First-principles data

monoclinic HfS<sub>2</sub>Se<sub>2</sub>Ti (space group No. 10), 2D sheet, 3-layer slab by r2SCAN+D3(BJ) -> mean nearest-neighbour distance 2.497 angstrom, distance between the outermost atomic planes 15.12 angstrom, avg. interlayer spacing 5.997 angstrom
orthorhombic AlIn<sub>3</sub>N<sub>2</sub>P<sub>2</sub> (space group No. 35), Hg<sub>In</sub> defect (site 2 of 2), with 8.33% mercury by vdW-DF2 -> density of electronic states g(E) within roughly 0.4 eV on either side of the Fermi level 0.134 states/eV per atom
monoclinic Nb<sub>3</sub>P<sub>4</sub>Ta (space group No. 8), Mo<sub>Nb</sub> defect (site 1 of 3), with 11.1% molybdenum by PBEsol -> computed electronic gap between occupied and empty levels 0.000 eV
PtPd3Te4Se4 (space group P3m1), Cl substituting for Se (site 2 of 4), 1 in 12 by MACE-MPA-0 (machine-learned potential) -> substitutional energy -0.19 eV
trigonal AgIn(11-20) surface (space group No. 156), 4.7-Å-thick slab by PBEsol -> surface energy per unit area 0.67 J/m2
orthorhombic Al<sub>3</sub>N<sub>4</sub>Y (space group No. 65) by PBEsol -> mean atomic volume 9.9 Å³ per atom
wurtzite AlP(10-10) surface (space group No. 186), 10.0-Å-thick slab by PBE+D3(BJ) -> EA 3.75 eV
vulcanite (CuTe) by PBE+D3(BJ) -> density of electronic states g(E) within roughly 0.4 eV on either side of the Fermi level 0.369 states/eV per atom
MnP-type PdGe (space group Pnma), (010) surface, 7.1 Å film by PBEsol -> density of electronic states g(E) within roughly 0.4 eV on either side of the Fermi level 0.435 states/eV per atom
SeZn(110) surface, 6.1-Å-thick slab by PBEsol -> EA 3.74 eV; vs measured: electron affinity 4.12 eV ((110) face, photoemission ionisation energy minus band gap)
rhombohedral ClINi (space group No. 160), 2D sheet, 2-layer slab by LDA (VWN)+U -> net magnetic moment μ 0.67 μB/atom
tetragonal AsIn<sub>2</sub>Sb (space group No. 115) by PBE -> heat of formation -0.16 eV atom⁻¹
trigonal Ag<sub>2</sub>Li(0001) surface (space group No. 164), 13.6-Å-thick slab by PBE -> work function Φ 3.98 eV
ilmenite-type ZnTiO3 (space group R-3), (0001) surface, 9.2 Å film by WC -> E<sub>vac</sub> − E<sub>VBM</sub> 6.52 eV
Zr3CN2 (space group P-3m1) by LDA -> density of electronic states g(E) within roughly 0.2 eV on either side of the Fermi level 0.308 states/eV per atom
trigonal Hf<sub>5</sub>N<sub>6</sub>Zr (space group No. 157), v<sub>N</sub><sup>0</sup> defect, 36 atoms/cell by PBE -> mean outward NN displacement Δr around the defect 0.027 angstrom, greatest distance moved by any host atom 0.071 angstrom